Computed values

r2SCAN+rVV10 run on Ru2VO7 (P42/mmc) finished: formation energy from the elements = -1.48 eV per atom
r2SCAN+rVV10 run on ZrV2S5 (C2/m) finished: calculated minimum direct band gap = 0.14 eV
DFT (r2SCAN) run on NaTi(CN2)2 (R-3m) finished: mass density = 2.70 g/cm³, formation energy with respect to competing phases = 107 meV per atom, atomization energy per atom = 5.59 eV per atom
r2SCAN+rVV10 run on Cr2Sn2S5 (P2/c) finished: formation energy from the elements = -0.78 eV per atom
DFT (r2SCAN) run on NbGa3B2 (Amm2) finished: mass density = 6.20 g/cm³, formation energy with respect to competing phases = 66 meV per atom, atomization energy per atom = 4.87 eV per atom, total DOS at the Fermi energy = 0.30 per eV per atom
hybrid DFT (HSE06) run on ordered Zr0.5Ti0.5O2 (Pca21) finished: calculated minimum direct band gap = 4.64 eV [lab value: Zr0.5Ti0.5O2 (alloy, Pbcn): band gap 3.65 eV (diffuse reflectance at room temperature)]
a learned potential, on a structure that the potential relaxed and DFT didn't run on NaNiPdGaS4 (I-4) finished: volume of the MLFF-optimized structure without DFT optimization = 18.11 Å³ per atom, energy of formation ΔEf from a machine-learned interatomic potential at the geometry optimized with that potential rather than DFT = -0.660 eV per atom, MLIP energy above competing phases (MLIP-relaxed structure, no DFT relaxation) = 158 meV per atom
r2SCAN+U run on AlCr7O12 (R-3), (0001) surface plane finished: ionisation energy = 5.65 eV
DFT (r2SCAN) run on barium carbonate (Cmcm), (1 1 2) surface plane finished: surface energy per unit area = 0.36 J/m2
r2SCAN+rVV10 run on Ag2InAs (P21) finished: mass density = 7.51 g/cm³, formation energy with respect to competing phases = 59 meV per atom, atomization energy per atom = 3.13 eV per atom, total DOS at the Fermi energy = 0.17 per eV per atom
r2SCAN+U+rVV10 run on Bi2CoSnO6 (R3) finished: atomic volume = 13.2 Å³ per atom
DFT (r2SCAN) run on V3Ir (Fm-3m) finished: calculated band gap Eg = 0.00 eV [lab value: V3Ir (A15, Pm-3n): band gap 0 eV (a metal, no gap)]